MnPtF6 [R-3], +1% axial strain in the [11-20] direction by GGA-PBEsol -> mean atomic volume 14.0 Å³/atom [lab value: unstrained MnPtF6 (R-3): volume 13.30 Å³/atom (diffraction)]
InGaAs2 [P3m1] by GGA-PBEsol -> mean atomic volume 25.4 Å³/atom